monoclinic InAl$_3$O$_6$ [Cm, No. 8] by DFT-PBEsol -> calculated smallest direct gap 2.458 eV
monoclinic TiVO$_4$ [P2$_1$/c, No. 14], biaxial ε$_∥$ = -1%, (001) plane by DFT-PBEsol -> magnetic moment 0.17 μB per atom
rhombohedral Na$_2$Nb$_3$S$_6$ [R32, No. 155] by DFT-PBEsol (remark: doubtful) -> density of states within about 0.4 eV of the Fermi level 0.296 states/eV per atom
cubic double perovskite strontium zinc tungstate by DFT-r2SCAN -> calculated band gap 3.26 eV
CaHF [F-43m] by DFT-PBEsol -> lowest optical phonon at the zone centre (negative if imaginary) 262.5 cm⁻¹, mean electronic relative permittivity 2.931, long-wavelength refractive index (mean over directions) 1.712, birefringence (extraordinary less ordinary index) 0.000
Cu2ZnTiSe4 [I-42m] by PET-MAD-S 1.6 (machine-learned potential) -> shear modulus (Hill average) 18.18 GPa, Young's modulus (Hill average) 50.05 GPa, elastic constant C11 82.53 GPa, elastic constant C12 63.02 GPa, elastic constant C13 58.60 GPa, elastic constant C33 82.77 GPa
tetragonal Cd$_3$Al [P4/mmm, No. 123] by DFT (LDA) (remark: doubtful) -> mean Fermi velocity 12.97 10⁵ m/s
MgHgZnTe3 [Imm2], -1% uniaxial strain along [010] by DFT-PBEsol -> lattice constant a 4.463 Å, lattice constant b 4.436 Å, lattice constant c 19.19 Å, density 5.883 g/cm³, mean distance to the nearest neighbour 2.713 Å, shortest distance from Zn to its first shell of neighbours 2.650 Å
rhombohedral PbZn$_4$S$_5$ [R3m, No. 160] by DFT-r2SCAN -> calculated band gap 0.91 eV
SrRuO3 [Pm-3m], on the lattice of SrHfO3 by DFT-PBE -> magnetic moment 0.46 μB per atom; vs lab value: unstrained SrRuO3 (orthorhombic distorted perovskite (GdFeO3 type), Pnma): saturation moment per atom = 0.28 μB (high-field magnetization)
orthorhombic HfZr$_3$N$_4$ [Cmmm, No. 65], biaxial ε$_∥$ = -0.8%, (010) plane by PET-OMat-S (machine-learned potential) -> energy relative to the unstrained cell 2.751 meV/atom, mean in-plane stress, positive in tension -4.671 GPa
tetragonal Mg$_3$SSe$_2$ [I$\bar{4}$m2, No. 119] by SevenNet-0 (machine-learned potential) -> lowest optical phonon at the zone centre (negative if imaginary) 72.94 cm⁻¹
Re₄SSeTe₆ [P3m1] by PET-OMat-S (machine-learned potential) (remark: doubtful: it includes the strain energy of another functional's geometry) -> formation energy 0.11 eV per atom
orthorhombic YTlBr$_4$ [Cmmm, No. 65], +1.5% strain applied along the [001] axis by DFT (LDA) -> calculated smallest direct gap 2.462 eV
trigonal Ru$_6$Rh$_7$Co [P3m1, No. 156], biaxial ε$_∥$ = +2%, (0001) plane by MACE-MPA-0 (machine-learned potential) -> volume 14.1 Å³ per atom
fluorite-type PtSn2 [Fm-3m] by DFT-r2SCAN -> calculated band gap 0.00 eV
tetragonal In$_2$AlAs$_3$ [I$\bar{4}$m2, No. 119], in the unit cell of In$_2$AlP$_3$ by PET-OMAD-S (machine-learned potential) -> lowest optical phonon at the zone centre (negative if imaginary) 30.61 cm⁻¹
γ-vanadium dihydride [Fm$\bar{3}$m, No. 225] by DFT-PBE -> density of states within about 0.2 eV of the Fermi level 0.484 states/eV per atom, mean Fermi velocity 3.368 10⁵ m/s, shear modulus (Hill average) 92.70 GPa, Young's modulus (Hill average) 236.5 GPa, elastic constant C11 292.4 GPa, elastic constant C12 117.2 GPa
monoclinic In$_3$GaN$_4$ [Cm, No. 8], biaxial ε$_∥$ = +1.2%, (001) plane by CHGNet 0.3.0 (machine-learned potential) -> energy relative to the unstrained cell 1.605 meV/atom, mean in-plane stress, positive in tension 1.404 GPa
rock-salt CaTe [Fm-3m], +2% uniaxial strain along [001] by WC -> calculated smallest direct gap 2.482 eV
orthorhombic zirconium disulphide [Pca2$_1$, No. 29] by DFT (LDA) -> hole mass (harmonic mean over directions) 0.406 m_e
Al4PAs2Sb [R3m], +1% uniaxial strain along [0001] by DFT-PBEsol -> calculated smallest direct gap 0.689 eV
orthorhombic Au$_4$In$_7$Bi [Amm2, No. 38], biaxial ε$_∥$ = +0.8%, (100) plane by PET-OMat-S (machine-learned potential) -> volume 25.8 Å³ per atom
trigonal potassium hexafluoroplatinate [P$\bar{3}$m1, No. 164] by DFT-PBE (remark: doubtful) -> electron effective mass 3.08 electron masses
2H-WSe2 [P63/mmc], at 3 GPa by GFN1-xTB (tight binding) -> volume 17.9 Å³ per atom; vs lab value: WSe2 (P63/mmc) at ambient pressure: volume = 20.26 Å³/atom (diffraction)
orthorhombic CoNiSi$_2$ [Pmn2$_1$, No. 31] by DFT-r2SCAN -> density of states within about 0.2 eV of the Fermi level 0.314 states/eV per atom
cubic LaGeAlTiO$_6$ [F$\bar{4}$3m, No. 216] by B3LYP -> calculated smallest direct gap 4.430 eV
tetragonal SnSi$_3$ [P$\bar{4}$m2, No. 115], under biaxial strain of +2% in the (110) plane, other dimensions fixed by DFT-PBE -> mean distance to the nearest neighbour 2.489 Å, shortest distance from Sn to its first shell of neighbours 2.614 Å, longest distance from Sn to its first shell of neighbours 2.614 Å
monoclinic Zn$_2$Ge$_2$AsP$_3$ [C2, No. 5], under 6 GPa by HSE06@PBE -> calculated band gap 1.72 eV
rhombohedral Pb$_3$NiTe$_4$ [R3m, No. 160] by rev-vdW-DF2 -> formation energy -0.10 eV per atom
trigonal Sn$_3$Se$_2$Te [P$\bar{3}$m1, No. 164], biaxial ε$_∥$ = -1.5%, (0001) plane by DFT-PBE -> energy relative to the unstrained cell 2.946 meV/atom, mean in-plane stress, positive in tension -1.079 GPa
stannic selenide, two-dimensional structure, in-plane ε$_{xx}$ = ε$_{yy}$ = +1.2% by revPBE -> lowest optical phonon at the zone centre (negative if imaginary) 102.8 cm⁻¹